Cu3 O6 Sc1 [Cmmm, No. 65] (-0.5% uniaxial strain along [010]) was studied in optB88-vdW, where its calculated band gap Eg equals 0.0 eV.
tetragonal yttrium niobate (+2% biaxial strain in the (001) plane) was studied in LDA, where its calculated band gap Eg equals 3.6 eV. Experiment gives unstrained YNbO4 (C2/c) a band gap of 4.4 eV (transmittance).
silver aluminum sulfide [P3m1, No. 156] (-0.5% uniaxial strain along [11-20]) was studied in B3PW91, where its calculated band gap Eg equals 3.1 eV. Measurements on unstrained AgAlS2 (chalcopyrite, I-42d) find a band gap of 3.13 eV.
Br3 Zn1 [C2, No. 5] (on the lattice of CdBr3) was studied in r2SCAN (remark: doubtful: it relaxed to a cell whose proportions differ from the given one's by over 8%), where its calculated band gap Eg equals 2.6 eV.
Within HSE06, Lu1 O2 P2 Y1 Zn2 [P2/m, No. 10] is found to have a calculated band gap Eg of 1.9 eV.
Within PBEsol+DMFT, Sc3RhCo2 [P4/mmm] is found to have a calculated band gap Eg of 0.0 eV.
Within r2SCAN, Li4 O5 U1 [I4/m, No. 87] (+2.25% biaxial strain in the (001) plane) is found to have a calculated band gap Eg of 2.3 eV.
Cl6 Mn1 Ti1 [R-3, No. 148] was studied in HSE06, where its calculated band gap Eg equals 2.8 eV.
Within LDA, ThCr2Si2-type BaRh2As2 (+2% uniaxial strain along [001], other dimensions held) is found to have a calculated band gap Eg of 0.0 eV.
Au6 Co1 [R-3m, No. 166] was studied in PBEsol, where its calculated band gap Eg equals 0.0 eV.
Within HSE03, Ca3 Ge1 O1 [Imma, No. 74] (+2% uniaxial strain along [100]) is found to have a calculated band gap Eg of 0.4 eV. When Ca3 Ge1 O1 (Imma) is measured, the optical gap is 0.8 eV (from a Tauc plot for a direct gap, at room temperature, by diffuse reflectance, on a pressed powder).
In2 O8 P2 Sn1 [P-3, No. 147] was studied in HSE06, where its calculated band gap Eg equals 3.8 eV.
Ge1 Ni2 Pt2 Si1 [P4mm, No. 99] was studied in LDA, where its calculated band gap Eg equals 0.0 eV.
As3 Mg2 Sb1 [Cmc2_1, No. 36] was studied in DD-r2SCANH, where its calculated band gap Eg equals 1.1 eV.
Within HISS, Al [Fm-3m] (+1.12% shear strain between [001] and [110]) is found to have a calculated band gap Eg of 0.0 eV. When unstrained Al (Fm-3m) is measured, the band gap is 0 eV (a metal, no gap).
Hg3 Pb2 S1 Se4 [R3m, No. 160] was studied in HSE12s (remark: doubtful: the cells may differ in a second way, such as a distortion that only some of them made, so their differences needn't come from the stated change), where its calculated band gap Eg equals 1.0 eV.
Within PBE0, Ga3PAs2 [I-4m2] (on the lattice of In3PAs2) is found to have a calculated band gap Eg of 0.3 eV.
A two-dimensional structure of B2 N1 Sb1 was studied in r2SCAN, where its calculated band gap Eg equals 0.4 eV.
Cr1 Fe3 Ta4 [I4/mmm, No. 139] (I4/mmm order with 50% unlike pairs) was studied in PBEsol+DMFT, where its calculated band gap Eg equals 0.0 eV.
Al1 Bi3 O6 [R3, No. 146] (at 9 GPa) was studied in B3LYP, where its calculated band gap Eg equals 3.4 eV.
Co1 Ni10 Rh1 [I4/mmm, No. 139] was studied in r2SCAN, where its calculated band gap Eg equals 0.0 eV.
chalcopyrite AgGaS2 [I-42d] (+1.6% biaxial strain in the (100) plane) was studied in evGW0@r2SCAN, where its calculated band gap Eg equals 2.4 eV. Experimentally, unstrained AgGaS2 (chalcopyrite, I-42d) has a band gap of 2.7 eV (298 K).
nitronium nitrate (dinitrogen pentoxide) (at 2 GPa) was studied in AM05, where its calculated band gap Eg equals 1.2 eV.
Within LDA, ytterbium oxysulfide [P-3m1, No. 164] is found to have a calculated band gap Eg of 0.0 eV.
Within HSE06, gadolinium cuprate [I4/mmm, No. 139] (-2.4% uniaxial strain along [100], other dimensions held) is found to have a calculated band gap Eg of 0.0 eV. Experimentally, unstrained Gd2CuO4 (I4/mmm) has an optical gap of 1.36 eV.
O7 Sb2 Zn2 [C2/m, No. 12] (+1.2% uniaxial strain along [001]) was studied in r2SCAN50, where its calculated band gap Eg equals 6.9 eV.
Cs2 Pb1 Te2 [Ibam, No. 72] (+1.2% biaxial strain in the (001) plane) was studied in GW (G0W0 from r2SCAN), where its calculated band gap Eg equals 2.6 eV.
Rh7 Si1 [Fm-3m, No. 225] was studied in PBEsol, where its calculated band gap Eg equals 0.0 eV.
Pd3 Ti2 V4 [Fmm2, No. 42] (+1.5% shear strain between [010] and [001]) was studied in HSE06, where its calculated band gap Eg equals 0.0 eV.
Ge2 Ir1 Li1 O6 [R3, No. 146] was studied in HSE06, where its calculated band gap Eg equals 2.0 eV.
Within r2SCAN+D3(BJ), chloroform [P6_3, No. 173] (at 3 GPa) is found to have a calculated band gap Eg of 5.2 eV.
Ca1 O2 Sr1 [R-3m, No. 166] (+1% biaxial strain in the (0001) plane) was studied in r2SCAN, where its calculated band gap Eg equals 3.8 eV.